USiS (space group P4/nmm) by GGA-PBEsol → length of lattice vector a 3.711 Å, lattice constant c 7.831 Å, mass density 9.180 g cm⁻³, average nearest-neighbour interatomic distance 2.645 Å, shortest interatomic distance d_min 2.624 Å [expt.: a = 3.767, c = 8.285 Å (diffraction), density 8.42 g/cm³ (tetragonal, calculated from X-ray cell)]
CdZn3S3Se (space group P3m1), Hg substituting for Cd (next to 4 S), 1 in 8 by r2SCAN meta-GGA → length of lattice vector a 3.925 Å, lattice constant c 26.04 Å, average of the 4 shortest interatomic distances from the doping site 2.525 Å, change in average atomic volume 0.067 %
Ca₄In₃ (space group R3̄, #148) by r2SCAN meta-GGA → length of lattice vector a 14.64 Å, lattice constant c 6.684 Å, mass density 4.053 g cm⁻³, average nearest-neighbour interatomic distance 3.253 Å, shortest interatomic distance d_min 3.174 Å
HfSi₆C₇ (space group Imm2, #44) by r2SCAN meta-GGA → length of lattice vector a 3.133 Å, unit-cell parameter b 22.37 Å, lattice constant c 4.405 Å, mass density 4.637 g cm⁻³, average nearest-neighbour interatomic distance 1.898 Å, average distance from Si to its 4 nearest neighbors 1.899 Å